r²SCAN+rVV10 gives AgInSnSe4 [I-4] a V/N of 27.8 Å³ per atom.
r²SCAN predicts that MgAg8Cd3In4 [Pm-3m] has a V/N of 19.2 Å³ per atom.
r²SCAN+rVV10 gives Sc5Zr3N8 [R-3m] a V/N of 11.6 Å³ per atom.
HSE06 gives thortveitite-type Cd2V2O7 a V/N of 14.2 Å³ per atom. When Cd2V2O7 (P-1) is measured, the volume is 12.79 Å³/atom (296 K, diffraction).
r²SCAN+rVV10 gives Cu15Mg8Ge8TaTe32 [I-4] a V/N of 28.4 Å³ per atom.
r²SCAN+rVV10 gives Ti2Cu [I4/mmm] a V/N of 15.1 Å³ per atom.
r²SCAN+U+rVV10 gives MgSc2O4 [Fd-3m] a V/N of 11.9 Å³ per atom.
r²SCAN+rVV10 gives Sr2Al2O5 [Ima2] a V/N of 12.3 Å³ per atom.